MACE-MPA-0 (machine-learned potential) gives LaN3O6 in R3m (-1.2% equibiaxial strain in (0001)) (remark: doubtful: it relaxed to a cell whose proportions differ from the given one's by over 8%) an atomic volume of 13.9 Å³/atom. GGA-PBEsol gives CuPt-ordered Ga2PAs in R3m an atomic volume of 21.8 Å³/atom. MEAM (force field) predicts that Mn3Fe3Ni4 in P4/mmm has an atomic volume of 11.7 Å³/atom. PBE+D3(BJ) gives LiH4GaO4 in P2/m an atomic volume of 7.6 Å³/atom. GFN1-xTB (tight binding) predicts that Ti2CN in P4/mmm (+0.8% uniaxial strain along [100]) has an atomic volume of 9.5 Å³/atom. GGA-PBE predicts that MoCo2Al in P4/mmm has an atomic volume of 12.2 Å³/atom. LDA predicts that Ag2ZnGeS4 in I-4 has an atomic volume of 20.1 Å³/atom. GGA-PBE predicts that AlB2-type niobium diboride in P6/mmm has an atomic volume of 9.3 Å³/atom. optB88-vdW predicts that ordered HfSi0.5Ge0.5 in C2/m has an atomic volume of 18.6 Å³/atom. PET-OMat-S (machine-learned potential) gives PbSiC2 in P6_3mc an atomic volume of 14.4 Å³/atom. PET-OMAD-S+D3(BJ) (machine-learned potential) gives CdHg2Zn2Te5 in Imm2 (+1.5% uniaxial strain parallel to [100]) an atomic volume of 30.7 Å³/atom. PBE+U predicts that ordered Cd0.5Zn0.5O in P3m1 (pressurized to 5 GPa) has an atomic volume of 13.6 Å³/atom. LDA predicts that InGa2AlP4 in Cm has an atomic volume of 21.0 Å³/atom. Experimentally, RbCl (Fm-3m) has a volume of 35.63 Å³/atom (diffraction). GGA-PBEsol predicts that rock-salt rubidium chloride has an atomic volume of 35.0 Å³/atom. PET-OMat-S (machine-learned potential) gives Rb4NCl in C2/m (-2.4% equibiaxial strain in (001)) (remark: doubtful: it relaxed to a cell whose proportions differ from the given one's by over 8%) an atomic volume of 50.9 Å³/atom. GGA-PBE predicts that L1₁-ordered CuPt has an atomic volume of 14.0 Å³/atom. PET-OMat-S (machine-learned potential) predicts that PbGeNAs in P3m1 has an atomic volume of 19.9 Å³/atom. Experimentally, unstrained BaB2ZrO6 (R3c) has a volume of 13.07 Å³/atom (diffraction). PET-MAD-S 1.6 (machine-learned potential) gives BaB2ZrO6 in R-3 (-1% biaxial strain in the (0001) plane) an atomic volume of 13.1 Å³/atom. EAM (force field) gives Fe7Pt8Ni in Cmmm (pressurized to 8 GPa) an atomic volume of 12.4 Å³/atom. When Te (P3121) is measured, the volume is 34.00 Å³/atom (diffraction). SevenNet-0 (machine-learned potential) predicts that trigonal Te in P3121 (remark: doubtful: it relaxed to a cell whose proportions differ from the given one's by over 8%) has an atomic volume of 33.1 Å³/atom. PET-MAD-S 1.6 (machine-learned potential) gives BaPb3 in R-3m an atomic volume of 34.3 Å³/atom. GGA-PBEsol gives α-Mg3Bi2 in P-3m1 an atomic volume of 27.6 Å³/atom. As measured, Si (Fd-3m) has a volume of 20.02 Å³/atom (298 K, diffraction). SevenNet-0 (machine-learned potential) gives open-framework silicon (Si24) in Cmcm an atomic volume of 22.0 Å³/atom. r²SCAN predicts that Pb2NbZrO6 in P4/mmm has an atomic volume of 13.9 Å³/atom.